According to GFN1-xTB (tight binding), TaW₆ in Fmmm ((010)-plane biaxial strain: +1%) has a volume per atom of 17 A^3/atom. At the DFT-PBEsol level, PbSiC₂ in P3m1 shows a volume per atom of 14 A^3/atom. As measured, unstrained CsAgO (I4/mmm) has a volume of 26.96 Å³/atom (diffraction). At the DFT-PBE level, CsAgO in I4/mmm ((001)-plane biaxial strain: +1%) shows a volume per atom of 29 A^3/atom. According to PBE+D3(BJ), NbMoSe₂S₂ in P3m1 (P3m1 ordering, 20% unlike pairs) has a volume per atom of 19 A^3/atom. At the DFT-PBE level, Fe₃Pt₃Pd₂Ni₄ in Pmm2 shows a volume per atom of 13 A^3/atom. At the SevenNet-l3i5 (machine-learned potential) level, B2 cobalt aluminide in Pm3̄m shows a volume per atom of 12 A^3/atom. At the DFT-PBE level, HfZrMo4 in F-43m shows a volume per atom of 18 A^3/atom. According to MACE-MPA-0 (machine-learned potential), Al4AsP3 in P-43m (+1.5% biaxial strain in the (111) plane) has a volume per atom of 22 A^3/atom. Experiment gives unstrained AlAs (F-43m) a volume of 22.67 Å³/atom (diffraction). According to SevenNet-l3i5+D3(BJ) (machine-learned potential), wurtzite aluminum arsenide in P6₃mc ((101̄0)-plane biaxial strain: -1%) has a volume per atom of 23 A^3/atom. According to DFT-PBE, ordered RuGe₀.₅Si₀.₅ in P4/mmm ((110)-plane biaxial strain: +2%) has a volume per atom of 14 A^3/atom. According to DFT-PBEsol, LiPS₂ in P3̄m1 has a volume per atom of 16 A^3/atom. According to DFT-PBE, CoNiSn2 in Pmm2 (+1.2% uniaxial strain along [100]) has a volume per atom of 17 A^3/atom.